{"compound": "CuInTe2", "space_group": "P3m1", "method": "DFT-PBE", "volume [Å3/atom]": 31.3, "experiment": "CuInTe2 (I-42d): volume 29.33 Å³/atom (diffraction)"}